Calculations on tetragonal Sr6CSCl6 [P4/mmm, tetragonal] with r²SCAN yield a volumetric mass density of 3.165 g/cm3, an average nearest-neighbor distance of 2.848 Å, a cell parameter a of 5.880 Å, a c-axis length of 11.87 Å and an average of the 6 shortest interatomic distances from the S site of 3.070 Å.
Calculations on tetragonal Ga2AgLaMg [I-4m2, tetragonal] with r²SCAN-L yield an electronic DOS in a window of about ±0.2 eV centered on the Fermi energy of 0.464 states/eV per atom.
Calculations on SnC2O4 [C2/c] (-0.5% biaxial strain in the (001) plane) with r²SCAN+rVV10 yield a longest center-to-vertex distance in the Sn coordination polyhedron of 2.381 Å and a lattice strain Δd/d_0 of the (001) planes of 0.322 %.
Calculations on rhombohedral Sn2Pb3SSe4 [R3m, rhombohedral] (-4.5% equibiaxial strain in (0001)) with r²SCAN yield an atomic volume of 26.7 Å3/atom.
Calculations on orthorhombic SnSr3H2 [Cmcm, orthorhombic] with r²SCAN yield a hole effective mass (harmonic mean over directions) of 0.568 m_e.
With vdW-DF, we obtain for trigonal RhBaO6I [P312, trigonal] (remark: doubtful) an average electron effective mass of 2.03 m_e.
With LDA, we obtain for orthorhombic Co5W [Cmmm, orthorhombic] an electronic DOS in a window of about ±0.2 eV centered on the Fermi energy of 1.401 states/eV per atom, a degree of spin polarisation around E_F of -19.30 % and a maximum local spin moment of 0.962 μ_B.
Calculations on trigonal Ti2RuBi3O9 [P-3m1, trigonal] with PBEsol (remark: without LO-TO splitting) yield a highest Γ-point phonon frequency of 739 cm-1.
Calculations on Ta2Nb2SiC2 [R3m] with PET-OMat-S (machine-learned potential) yield a formation enthalpy of -0.44 eV per atom.
Calculations on monoclinic iron monosilicide (FeSi) [P21/c, monoclinic] (uniaxial strain ε = +1.6% along [100]) with r²SCAN yield an electronic DOS in a window of about ±0.2 eV centered on the Fermi energy of 0.522 states/eV per atom, a degree of spin polarisation around E_F of -82.40 %, a maximum local spin moment of 1.121 μ_B, an elastic strain energy of 3.179 meV atom⁻¹ and a uniaxial normal stress (compression negative) of 5.739 GPa.
With r²SCAN, we obtain for orthorhombic SnPb3SeTe2S [Pmm2, orthorhombic] a calculated band gap of 0.36 eV.
With PBEsol+DMFT, we obtain for Re2VS4Te2 [P3m1] a maximum PM-phase persistent d-shell moment of 0.794 μ_B, a max. instantaneous d moment of 2.036 μ_B and a quasiparticle mass enhancement 1/Z of 1.322.
Calculations on tetragonal chromium(II) oxide (CrO) [P42/mmc, tetragonal] with PBEsol+SOC (remark: not the ground state) yield an electronic DOS in a window of about ±0.2 eV centered on the Fermi energy of 0.583 states/eV per atom, a maximum local spin moment of 2.998 μ_B and a max. abs. orbital moment on a single atom of 0.023 μ_B.
With MS-B86bl, we obtain for triclinic WSeBr2I2 [P1, triclinic] (remark: doubtful) an average electron effective mass of 1.73 m_e.
Calculations on monoclinic Ag2Mn2AsS6 [C2/m, monoclinic] (ordered C2/m structure with 67% unlike-atom pairs) with PBEsol (remark: not the ground state) yield an electronic DOS in a window of about ±0.4 eV centered on the Fermi energy of 0.534 states/eV per atom, a degree of spin polarisation around E_F of -56.30 % and a maximum local spin moment of 1.672 μ_B.
With CHGNet 0.3.0 (machine-learned potential), we obtain for hexagonal manganese telluride (MnTe) [P63/mmc, hexagonal] (remark: not the ground state) a c44 of 42.46 GPa, a Hill-averaged Poisson ratio of 0.340, a polycrystalline P-wave velocity of 3.596 km/s, a polycrystalline shear wave velocity of 1.772 km/s and a Debye characteristic temperature from elastic data of 209.2 K. As measured, MnTe (hexagonal, P63/mmc) has a longitudinal speed of sound of 3.32 km/s (306 K, in 40 kOe magnetic field), a transverse speed of sound of 1.83 km/s (81 K, in 40 kOe magnetic field) and a Debye temperature of 160 K.
Calculations on orthorhombic Ti4BC [Imma, orthorhombic] (at p = 4 GPa) with PBEsol yield an electronic DOS in a window of about ±0.4 eV centered on the Fermi energy of 0.685 states/eV per atom.
With PBEsol, we obtain for tetragonal Ni11Hf9 [I4/m, tetragonal] (at p = 6 GPa) an atomic volume of 14.6 Å3/atom.
With PET-MAD-S 1.6 (machine-learned potential), we obtain for monoclinic AlIn3Sb4 [C2/c, monoclinic] an atomic volume of 26.9 Å3/atom.
With LAK, we obtain for gamma-silicon nitride [Fd-3m, cubic] (uniaxial strain ε = -1.6% along [110]) a calculated E_g (direct) of 4.314 eV. As measured, unstrained Si3N4 (c (cubic), Fd-3m) has a band gap of 4.8 eV.
Calculations on orthorhombic MoV2Ge [Ama2, orthorhombic] (fixed V2MoSi cell) with LDA yield an electronic DOS in a window of about ±0.2 eV centered on the Fermi energy of 0.708 states/eV per atom.
With PET-MAD-S 1.6 (machine-learned potential), we obtain for MgScCuZn [P42/mmc] an atomic volume of 17.1 Å3/atom.
Calculations on tetragonal Ga4Rh2Mn [P4/mmm, tetragonal] with BEEF-vdW yield a formation enthalpy of -0.43 eV per atom.
Calculations on TaNbSn4 [I422] with HSE06 yield an atomic volume of 22.1 Å3/atom.
With DD-RSH-CAM, we obtain for orthorhombic HgSrGeSe4 [Ama2, orthorhombic] a calculated E_g (direct) of 2.377 eV. In experiments on it, the optical gap is 2.42 eV (at an unstated temperature).
Calculations on orthorhombic Zr2TiC2 [Immm, orthorhombic] with SevenNet-0 (machine-learned potential) yield a bulk modulus of 155 GPa.
Calculations on WOI3 [C2/m] (on the lattice of WOBr3) with rev-vdW-DF2 yield an electronic DOS in a window of about ±0.2 eV centered on the Fermi energy of 0.775 states/eV per atom.
With GLLB-SC, we obtain for double perovskite YSr2SbO6 (at p = 8 GPa) a calculated band gap of 7.65 eV.
Calculations on cubic silver thiophosphate (Ag3PS4) [P-43m, cubic] with vdW-DF-cx yield a G_H of 10.86 GPa, a VRH Young's modulus of 30.74 GPa, a c11 of 70.97 GPa, a c12 of 55.38 GPa, a c44 of 13.56 GPa and a Hill-averaged Poisson ratio of 0.415.
Calculations on Pd4Ag2ZnGa [P4/mmm] with PBEsol yield a c33 of 190.7 GPa, a c44 of 83.80 GPa, a Hill-averaged Poisson ratio of 0.344, a polycrystalline P-wave velocity of 4.626 km/s, a polycrystalline shear wave velocity of 2.254 km/s and a Debye characteristic temperature from elastic data of 307.7 K.
With CHGNet 0.3.0 (machine-learned potential), we obtain for Pd2In3 [P-3m1] (+2.4% biaxial strain in the (0001) plane) an atomic volume of 21.2 Å3/atom.
Calculations on orthorhombic Th4N2Bi2SO [C222, orthorhombic] (+0.5% equibiaxial strain in (100)) with SevenNet-l3i5 (machine-learned potential) yield an atomic volume of 23.4 Å3/atom.